Computed values

ordered Ba0.5Sr0.5HfO3 [P4/mmm, #123], +1.2% shear strain between [110] and [001]; r2SCAN meta-GGA; E(ε) − E(0) 0.595 meV per atom; shear stress 1.129 GPa
ordered TiGe0.25Si1.75 [C2, #5], -1.2% uniaxial strain along [010]; PET-MAD-S 1.6 (machine-learned potential); volume 13.9 Å^3/atom
ordered SnS1.5Se0.5 [Cm, #8], +2.4% biaxial strain in the (100) plane; BLYP+D3(BJ) (remark: doubtful); effective mass of electrons 0.35 mₑ
ordered Sn0.25Ge0.25Si0.5O2 [C2, #5], +1.6% uniaxial strain along [100], other dimensions held; r2SCAN meta-GGA; mean nearest-neighbor separation 1.660 Å; min. Si–1NN distance 1.623 Å; maximum first-shell bond length around silicon 1.627 Å
ordered Ge0.5Si0.5O2 [F-43m, #216]; DFT (PBEsol) (remark: doubtful); directional harmonic mean hole mass ⟨1/m_h*⟩⁻¹ 1.701 mₑ
W2SSe3, sheet; DFT (PBEsol) (remark: doubtful); conduction band minimum below the vacuum level 3.43 eV
WS2 [Pnma, #62]; GFN1-xTB (tight binding); volume 17.9 Å^3/atom; vs experiment: WS2 (R3m): volume = 17.74 Å³/atom (diffraction)
Sr2ZrSnO6 [P4/mmm]; PW91; heat of formation -2.83 eV/atom